Experimentally, unstrained SnSe2 (CdI2 type, P-3m1) has a smallest direct gap of 1.62 eV (single crystal, 300 K, forbidden direct transitions, optical absorption edge). Calculations on 1T-SnSe2 (space group P-3m1) (+1.5% uniaxial strain along [1-100]) with B3PW91 yield a calculated smallest direct gap of 1.679 eV. Calculations on trigonal GaAl2PAs2 (space group P3m1) (uniaxial strain ∥ [0001]: +0.5%) with HSE06@PBE yield a calculated smallest direct gap of 2.184 eV. Calculations on orthorhombic Pb4Sn2P2O13 (space group Imm2) (using the Pb4Sn2Sb2O13 cell parameters) with hybrid DFT (HSE06) yield a calculated smallest direct gap of 2.163 eV. Calculations on rhombohedral Sc2B3N5 (space group R3m) with DFT (r2SCAN) yield a calculated smallest direct gap of 2.446 eV. Experimentally, unstrained SiC (3C, F-43m) has a smallest direct gap of 6.0 eV (298 K). With GW (G0W0 from PBE), we obtain for β-silicon carbide (+4.5% (001) biaxial strain, out-of-plane dimension fixed) a calculated smallest direct gap of 5.360 eV. With r²SCAN+D3(BJ), we obtain for In3GaTe2S2 (space group P3m1) (-0.75% biaxial strain in the (0001) plane) a calculated smallest direct gap of 0.876 eV. In the lab, BaAlBO3F2 (P-62c) shows an optical gap of 7.52 eV (UV absorption edge). With PBE0@PBE, we obtain for hexagonal BaAlBO3F2 (space group P-62c) a calculated smallest direct gap of 9.160 eV. Calculations on monoclinic Ge4SSe2Te (space group Pm) (under +3.38% shear between [100] and [010]) with rSCAN yield a calculated smallest direct gap of 0.776 eV. With DFT (r2SCAN), we obtain for rhombohedral K6NbSbSe8 (space group R3) a calculated smallest direct gap of 1.885 eV. Calculations on orthorhombic CdSb2 (space group Pna2_1) with DFT (r2SCAN) yield a calculated smallest direct gap of 0.889 eV. When Ga0.5In0.5P (alloy, F-43m) is measured, the band gap is 1.85 eV (direct). Calculations on trigonal InGaP2 (space group P3m1) with HSE06@PBE yield a calculated smallest direct gap of 1.403 eV. With hybrid DFT (HSE06), we obtain for tetragonal GaAl4P5 (space group I-4m2) (under biaxial strain of +0.5% in the (001) plane) a calculated smallest direct gap of 2.364 eV. With PW91, we obtain for monoclinic SnGeTe2 (space group Cm) (under +1.2% shear between [001] and [010]) a calculated smallest direct gap of 0.480 eV. Calculations on orthorhombic SnSiSe2F2 (space group Pmn2_1) (using the SnSiS2F2 cell parameters) with HSE06@PBE yield a calculated smallest direct gap of 1.674 eV. With non-SCC DFTB+LJ (tight binding), we obtain for a 2D sheet of boron nitride (ε_biax = +3% in plane) a calculated smallest direct gap of 3.851 eV. Experiment gives ZnS (P63mc) a band gap of 3.85 eV (4H). Calculations on 4H-zinc sulphide with DFT (PBE) yield a calculated smallest direct gap of 2.273 eV. With DFT (r2SCAN), we obtain for CSiO4 (space group I-4) a calculated smallest direct gap of 7.842 eV. Calculations on tetragonal ZnHgI4 (space group P-4m2) (uniaxial strain ∥ [100]: -2.4%) with LDA (VWN) yield a calculated smallest direct gap of 1.308 eV. Calculations on a 2D sheet of BiSbBr6 with DFT-LDA yield a calculated smallest direct gap of 2.594 eV. With LDA (VWN), we obtain for monoclinic SnPtSe4 (space group P2/m) a calculated smallest direct gap of 0.577 eV. Calculations on trigonal PbSiN2 (space group P3m1) with optB88-vdW yield a calculated smallest direct gap of 1.227 eV. With HSE06@PBE, we obtain for orthorhombic GaAl2As2Sb (space group Imm2) a calculated smallest direct gap of 1.764 eV. Measurements on MgZnO2 (alloy, P63mc) find a band gap of 4.5 eV (film). With revPBE+D3(BJ), we obtain for tetragonal MgZnO2 (space group P4/mmm) (-2.25% (100) biaxial strain, out-of-plane dimension fixed) a calculated smallest direct gap of 3.184 eV. Calculations on rhombohedral lead metaniobate (space group R3) (under biaxial strain of +1.5% in the (0001) plane) with GLLB-SC yield a calculated smallest direct gap of 4.784 eV. Calculations on tetragonal Hf3ZrO8 (space group P-4m2) (under biaxial strain of +2% in the (100) plane) with HSE06@PBE yield a calculated smallest direct gap of 6.381 eV. In the lab, CdZnSe2 (alloy, F-43m) shows a band gap of 2.1 eV (experimental value quoted from Adachi's 2009 compilation). Calculations on CdZnSe2 (space group R3m) with HSE06@PBE yield a calculated smallest direct gap of 1.615 eV. Calculations on tetragonal SbAlO3 (space group P4mm) with DFT-LDA yield a calculated smallest direct gap of 1.984 eV. Calculations on rhombohedral Al7P4As3 (space group R3m) (ordering with R3m symmetry, 43% of pairs unlike) with DFT (r2SCAN) yield a calculated smallest direct gap of 2.679 eV. With DFT-LDA, we obtain for Si2GeSn (space group P-4m2) (+1% biaxial strain in the (001) plane) (remark: doubtful: the gap is so narrow that the bands may be crossed or inverted) a calculated smallest direct gap of 0.148 eV. With WC, we obtain for rhombohedral AlGaMgO4 (space group R3m) a calculated smallest direct gap of 2.894 eV. Calculations on orthorhombic Sn2GeSiO8 (space group Cmm2) with PBE0@PBE yield a calculated smallest direct gap of 3.651 eV. Calculations on rhombohedral Li2NbBiO6 (space group R3) (under biaxial strain of +3.6% in the (0001) plane) with DFT (PBE) yield a calculated smallest direct gap of 1.368 eV.